DFT results

[LDA] rhombohedral YCoO₃ (yttrium orthocobaltite) [R3̄c]: theoretical VBM–CBM gap = 0.17 eV
[GGA-PBE] In2GaAlN4 [Cm]: theoretical VBM–CBM gap = 0.75 eV
[GGA-PBEsol] tetragonal Si₃CGe₂ [I4̄m2], (100) surface plane, 3.7 Å film, hydrogen-capped: theoretical VBM–CBM gap = 0.96 eV
[HSEsol] rhombohedral ordered PbTe₀.₅S₀.₅ [R3̄m], (112̄0) surface plane, 8.7 Å film: theoretical VBM–CBM gap = 1.60 eV
[rSCAN] rhombohedral NbSTe [R3m], sheet, 2 layers: theoretical VBM–CBM gap = 0.00 eV
[HSE06@PBE] SnSiO4 [C2221], (110) surface, 15.8 Å film: theoretical VBM–CBM gap = 4.24 eV
[PBE+D3(BJ)] anti-litharge copper monoiodide, sheet, 1 layer: theoretical VBM–CBM gap = 2.08 eV [measured: bulk CuI (F-43m): band gap = 3.1 eV (approximate value)]
[HSE] orthorhombic ordered Sc₀.₅In₀.₅N [Pmmn], (010) surface plane, 9.1 Å film: theoretical VBM–CBM gap = 2.40 eV
[HSE06@PBE] monoclinic SnGeBr₂I₂ [P2/m], sheet, 3 layers: theoretical VBM–CBM gap = 2.36 eV
[GGA-PBEsol] tetragonal RuCo₃Al₄ [P4/mmm], (110) surface plane, 8.1 Å film: theoretical VBM–CBM gap = 0.00 eV
[BLYP] Li2Pt3B [P4332], (001) surface, 10.1 Å film: theoretical VBM–CBM gap = 0.00 eV [measured: bulk Li2Pt3B (P4332): band gap = 0 eV (a metal, no gap)]
[GGA-PBE] trigonal BaCd₂CTe [P3m1]: theoretical VBM–CBM gap = 0.00 eV
[GGA-PBEsol] W₃Te₂S₄, sheet: theoretical VBM–CBM gap = 1.53 eV
[GGA-PBEsol] tetragonal ordered Ta₀.₅Nb₀.₅C [P4/mmm]: theoretical VBM–CBM gap = 0.00 eV
[HSE06@PBE] CdHgZn2S4 [P3m1]: theoretical VBM–CBM gap = 1.81 eV
[HSE] trigonal In₃P₂Sb [P3m1], (112̄0) surface plane, 6.6 Å film: theoretical VBM–CBM gap = 1.15 eV
[RPBE] orthorhombic BiSeI (bismuth selenide iodide) [Pnma]: theoretical VBM–CBM gap = 1.48 eV [measured: band gap = 1.29 eV (powder, diffuse reflectance)]
[GGA-PBEsol] trigonal SrCdAl₂Sb [P3m1]: theoretical VBM–CBM gap = 0.00 eV
[GGA-PBEsol] orthorhombic CsRb₃Na₂O₆ [Pmm2]: theoretical VBM–CBM gap = 1.02 eV
[GGA-PBEsol] GaAlN2 [Pmc21], (010) surface, 16.3 Å film: theoretical VBM–CBM gap = 2.36 eV
[HSE06@PBE] monoclinic AgP₂ (silver diphosphide) [P2₁/c], (001) surface plane, 10.9 Å film (remark: doubtful: the step to a band edge, which was taken from another method's bands, may not hold here): theoretical VBM–CBM gap = 0.42 eV
[GGA-PBE] monoclinic Ga₂Ge₂O₇ [C2/c], (001) surface plane, 9.3 Å film: theoretical VBM–CBM gap = 2.77 eV
[SCAN] CuAu-I-type GaSb₀.₅As₀.₅: theoretical VBM–CBM gap = 0.00 eV [measured: GaSb0.5As0.5 (alloy, F-43m): band gap = 0.81 eV]
[LDA] hexagonal close-packed germanium, (0001) surface plane, 12.5 Å film: theoretical VBM–CBM gap = 0.00 eV